First-principles data

Q: What does PET-OMat-S (machine-learned potential) give for ScAgGa in P-62m, hexagonal (remark: without LO-TO splitting)?
A: The highest Γ-point phonon frequency is 206 cm-1.

Task: estimate the PET-OMat-S (machine-learned potential) result for La9Rh2Sn3 in P-3m1, trigonal (remark: without LO-TO splitting).
Answer: highest Γ-point phonon frequency 180 cm-1

Q: What does PET-OMat-S (machine-learned potential) give for Cd6SSe4Te in P3m1, trigonal (remark: without LO-TO splitting)?
A: The highest Γ-point phonon frequency is 204 cm-1.

Task: estimate the DFT (LDA) result for WAu in Pm-3m, cubic (remark: without LO-TO splitting).
Answer: highest Γ-point phonon frequency 99 cm-1

Q: What does MACE-MPA-0 (machine-learned potential) give for TiV2C2 in Immm, orthorhombic (remark: without LO-TO splitting)?
A: The highest Γ-point phonon frequency is 655 cm-1.

Task: estimate the SevenNet-0+D3(BJ) (machine-learned potential) result for ZrP2O6Cl2 in P-3m1, trigonal (remark: without LO-TO splitting).
Answer: highest Γ-point phonon frequency 1064 cm-1

Q: What does SevenNet-l3i5 (machine-learned potential) give for Fe3Pt2Co5 in P4/mmm, tetragonal (remark: without LO-TO splitting)?
A: The highest Γ-point phonon frequency is 322 cm-1.

Task: estimate the DFT-PBEsol result for LaLuAl2O6 in P4/mmm (remark: without LO-TO splitting).
Answer: highest Γ-point phonon frequency 789 cm-1

Task: estimate the MACE-MPA-0 (machine-learned potential) result for Zr2PtNiGe2 in R3m, rhombohedral (remark: without LO-TO splitting).
Answer: highest Γ-point phonon frequency 233 cm-1

Task: estimate the PET-OMat-S (machine-learned potential) result for Au2Ni2SnBi in Cmcm, orthorhombic (remark: without LO-TO splitting).
Answer: highest Γ-point phonon frequency 202 cm-1

Q: What does N12 give for Na2InH5 in P4/mmm (remark: without LO-TO splitting)?
A: The highest Γ-point phonon frequency is 1770 cm-1.

Task: estimate the SevenNet-0 (machine-learned potential) result for Ba3HfZr2Sb6 in C2/m, monoclinic (remark: without LO-TO splitting).
Answer: highest Γ-point phonon frequency 144 cm-1

Task: estimate the DFT-PBEsol result for V3Nb2Al in P4/mmm (remark: without LO-TO splitting).
Answer: highest Γ-point phonon frequency 339 cm-1

Task: estimate the DFT-PBEsol result for CaSnN2 in Pmmn, orthorhombic (remark: without LO-TO splitting).
Answer: highest Γ-point phonon frequency 720 cm-1

Task: estimate the CHGNet 0.3.0 (machine-learned potential) result for Sr2OsRhO6 in R-3, rhombohedral (remark: without LO-TO splitting).
Answer: highest Γ-point phonon frequency 563 cm-1

Q: What does PET-OMat-S (machine-learned potential) give for Ga4Y3N7 in R3m (remark: without LO-TO splitting)?
A: The highest Γ-point phonon frequency is 619 cm-1.

Q: What does PET-OMat-S (machine-learned potential) give for FeCo2Ga3 in P4/mmm, tetragonal (remark: without LO-TO splitting)?
A: The highest Γ-point phonon frequency is 263 cm-1.

Task: estimate the DFT (r2SCAN) result for ScCrC2 in P4/nmm (remark: without LO-TO splitting).
Answer: highest Γ-point phonon frequency 1182 cm-1

Q: What does PET-OMat-S (machine-learned potential) give for Co4RhVS8 in R3m, rhombohedral (remark: without LO-TO splitting)?
A: The highest Γ-point phonon frequency is 511 cm-1.

Task: estimate the HSE06+D3 result for CO2 in Pnma, orthorhombic (under an applied pressure of 4 GPa) (remark: without LO-TO splitting).
Answer: highest Γ-point phonon frequency 2501 cm-1
Measurements on CO2 (alpha-CO2 (cubic), Pa-3) find a highest zone-centre phonon of 2344 cm⁻¹ (film, 65 K, infrared transmission spectroscopy).

Q: What does PET-OMat-S (machine-learned potential) give for Pt3Au7 in Amm2 (remark: without LO-TO splitting)?
A: The highest Γ-point phonon frequency is 152 cm-1.

Task: estimate the DFT-PBEsol result for CsCdP3O6 in R3 (remark: without LO-TO splitting).
Answer: highest Γ-point phonon frequency 1066 cm-1

Task: estimate the rVV10 result for C7H6N4Te3 in P-1, triclinic (remark: without LO-TO splitting).
Answer: highest Γ-point phonon frequency 3083 cm-1

Task: estimate the hybrid DFT (HSE06) result for LaPtPb2Si in I4mm (remark: without LO-TO splitting).
Answer: highest Γ-point phonon frequency 394 cm-1

Task: estimate the DFT-PBEsol result for CsNaLiNiO2 in I-4m2, tetragonal (remark: without LO-TO splitting).
Answer: highest Γ-point phonon frequency 631 cm-1

Q: What does GFN1-xTB (tight binding) give for MoIr8 in I4/mmm, tetragonal (remark: without LO-TO splitting)?
A: The highest Γ-point phonon frequency is 156 cm-1.

Q: What does MACE-MPA-0 (machine-learned potential) give for Fe4Zr5Si3 in C2, monoclinic (remark: without LO-TO splitting)?
A: The highest Γ-point phonon frequency is 375 cm-1.

Task: estimate the hybrid DFT (HSE06) result for Hf3Sn in Pm-3n, cubic (remark: without LO-TO splitting).
Answer: highest Γ-point phonon frequency 217 cm-1

Task: estimate the DFT-PBEsol result for AgNi in P4/mmm, tetragonal (remark: without LO-TO splitting).
Answer: highest Γ-point phonon frequency 242 cm-1

Q: What does MACE-MPA-0 (machine-learned potential) give for Au2HgSiSSe3 in Cm, monoclinic (remark: without LO-TO splitting)?
A: The highest Γ-point phonon frequency is 440 cm-1.

Task: estimate the r2SCAN+D3(BJ) result for C6H8O2 in C2/c, monoclinic (under an applied pressure of 2 GPa) (remark: without LO-TO splitting).
Answer: highest Γ-point phonon frequency 3218 cm-1

Q: What does SevenNet-0 (machine-learned potential) give for ZnHg4Se2Te3 in C2/m, monoclinic (remark: without LO-TO splitting)?
A: The highest Γ-point phonon frequency is 151 cm-1.